Calculated properties

Crystal & Space group & System & Theory & Remark & Result & measured \\
\hline
Ba2ZrTiO6 & P4/mmm & +1.5% (001) biaxial strain & PBE & - & electron effective mass 0.65 m₀ & - \\
Pb4Mg4S7Se & Cm & +1% (100) biaxial strain & HSE06@PBE & - & calculated band gap 1.91 eV & - \\
CrN & I4/mmm & -4.5% (001) biaxial strain & r2SCAN & - & near-Fermi-level density of states (DOS, window half-width ≈ 0.4 eV) 0.362 states/eV per atom; highest spin moment of any atom 2.470 Bohr magnetons & unstrained CrN (orthorhombic antiferromagnetic, Pnma): ordered moment = 2.36 μB (for Cr, neutron diffraction) \\
ZnSnO3 & R3c & +1.5% uniaxial strain along [0001] & PBE & - & electron effective mass 0.17 m₀ & - \\
Fe2BSb & P21 & - & MACE-MPA-0 (machine-learned potential) & - & formation enthalpy 0.17 eV atom⁻¹ & - \\
B2 HfCo & Pm-3m & - & PBEsol & doubtful & spin polarisation near the Fermi level -9.62 % & - \\
LuAlO3 & P63/mmc & - & PET-OMat-S (machine-learned potential) & - & lowest Γ-point phonon frequency excluding acoustic modes (imaginary reported as negative) 80.02 cm⁻¹ & - \\
TaNb4C5 & Amm2 & - & PET-OMat-S (machine-learned potential) & without LO-TO splitting & highest phonon wavenumber at q = 0 (without LO–TO splitting) 525 cm⁻¹ & - \\
B20 MnSi & P213 & - & r2SCAN & - & magnetic moment 0.98 μB per atom & saturation moment per atom = 0.2 μB (below Curie temperature) \\
SnPbBr4 & P2/m & +5.4% shear strain between [010] and [001] & GW (G0W0@LDA) & - & calculated band gap 3.10 eV & - \\
L12 PdCu3 & Pm-3m & - & PBE & - & near-Fermi-level density of states (DOS, window half-width ≈ 0.2 eV) 0.366 states/eV per atom & - \\
WO2 & P21/c & - & PBE & - & average volume per atom 10.2 Å^3/atom & volume = 11.09 Å³/atom (diffraction) \\
4H-SiC & - & +1% (10-10) biaxial strain & Tersoff (force field) & - & energy difference ΔE with respect to the unstrained lattice 3.552 meV/atom; avg. in-plane stress (+ = tension) 5.542 GPa & - \\
NbW4MoC6 & P-6m2 & - & PBE & - & near-Fermi-level density of states (DOS, window half-width ≈ 0.4 eV) 0.275 states/eV per atom & - \\
In3AlN4 & Pm & - & r2SCAN & - & average volume per atom 14.2 Å^3/atom & - \\
LaRu3Pb2 & P6/mmm & under an applied pressure of 3 GPa & PBEsol & - & magnetic moment 0.09 μB per atom & - \\
Pb2SeCTe5 & P3m1 & - & r2SCAN & doubtful: it includes the strain energy of another functional's geometry & formation enthalpy 0.39 eV atom⁻¹ & - \\
MoSSe & - & atomically thin sheet & r2SCAN & - & calculated band gap 1.61 eV & - \\
ScAl5N6 & P3m1 & - & LDA & - & average volume per atom 10.8 Å^3/atom & - \\
InTe & R3m & - & PBE+D3(BJ) & - & Hill shear modulus 13.51 GPa; isotropic Young's modulus in the Voigt–Reuss–Hill (VRH) scheme 34.06 GPa; energy relative to the P-6m2 phase -0.79 meV/atom; ν_VRH 0.260 & - \\
HfTi7Si8 & Pmmm & - & LAK & - & near-Fermi-level density of states (DOS, window half-width ≈ 0.4 eV) 0.509 states/eV per atom & - \\
B11 TiCu & - & under an applied pressure of 15 GPa & EAM (force field) & - & average volume per atom 13.3 Å^3/atom & TiCu (P4/nmm) at ambient pressure: volume = 14.22 Å³/atom (diffraction) \\
NaBiZrTiO6 & Cm & - & r2SCAN & - & average volume per atom 15.9 Å^3/atom & - \\
Cd4Mn2Se3Te3 & Pm & - & RPBE & - & magnetic moment 0.83 μB per atom & - \\
Si2CN4 & Aea2 & - & PBEsol & - & lattice parameter a 5.508 Å; lattice parameter b 14.01 Å; lattice parameter c 4.874 Å; density 2.194 g/cm3; average nearest-neighbor distance 1.498 Å & a = 5.44, b = 13.58, c = 4.81 Å (powder, diffraction, on the paper's own axes) \\
ScAgTi2O6 & I-42m & - & MACE-MPA-0+D3(BJ) (machine-learned potential) & - & formation enthalpy -2.76 eV atom⁻¹ & - \\
In5PAs4 & I-4 & -2% (001) biaxial strain & SevenNet-0 (machine-learned potential) & - & energy difference ΔE with respect to the unstrained lattice 4.753 meV/atom; avg. in-plane stress (+ = tension) -1.351 GPa & - \\
EuMg2Sb2 & P-3m1 & under an applied pressure of 6 GPa & PBEsol+U & - & highest spin moment of any atom 6.739 Bohr magnetons & - \\
Hf3ZrC4 & Cmmm & -1.5% axial strain in the [100] direction & PBEsol & - & average volume per atom 12.2 Å^3/atom & - \\
ScInN2 & P4/mmm & - & PBEsol & - & energy relative to the Amm2 ordering 18.16 meV/atom & - \\
LiCaAlF6 & P-31c & - & PBE & - & density 2.862 g/cm3; average nearest-neighbor distance 1.910 Å; lattice parameter a 5.080 Å; lattice parameter c 9.761 Å; average distance from the Al site to its 6 nearest neighbors 1.836 Å & density = 2.95 g/cm³ (colquiriite, calculated from X-ray cell), a = 5.007, c = 9.642 Å (diffraction) \\
hexagonal WC & P-6m2 & +1% (0001) biaxial strain & PBE & without LO-TO splitting & highest phonon wavenumber at q = 0 (without LO–TO splitting) 595 cm⁻¹ & - \\